First-principles data

Formula, Space group, System, Theory, Remark, Result, expt.
Co2 Ni3 Si10, I4/mmm, -, MACE-MPA-0 (machine-learned potential), -, GH 63.27 GPa; modulus of elasticity (Hill average) 170.5 GPa; C11 282.8 GPa; C12 116.9 GPa; C13 159.1 GPa; C33 237.9 GPa, -
Hg1 Mg2 S1 Te3 Zn1, Pmm2, (001) plane strained biaxially by -1%, DFT (PBEsol), -, directionally averaged hole effective mass (harmonic mean) 0.482 m_e; strain energy Es 0.848 meV per atom; ⟨σ∥⟩ (tension positive) -0.456 GPa, -
tantalum pentoxide, Cmmm, -, DFT (PBE), without LO-TO splitting, highest optical phonon frequency at Γ 833 1/cm, -
Al2 Ga1 O6 Sc1, R3, (0001) plane strained biaxially by +1.5%, DFT (r2SCAN), -, computed direct band gap 4.551 eV, -
ordered MoS₁.₂₅Te₀.₇₅, Pm, [010] axis strained uniaxially by +2%, PBE+D3(BJ), -, strain energy Es 3.931 meV per atom; uniaxial tensile stress (negative in compression) 3.263 GPa, -
wurtzite aluminum antimonide, -, -, DFT (PBEsol), -, cell volume per atom 29.3 Å³/atom, AlSb (F-43m): volume 28.86 Å³/atom (diffraction)
FeGa, Pm-3m, -, DFT-LDA, -, net magnetization 0.31 μ_B/atom, -
Cd7Ge, P4/mmm, -, DFT (PBEsol), without LO-TO splitting, highest optical phonon frequency at Γ 125 1/cm, -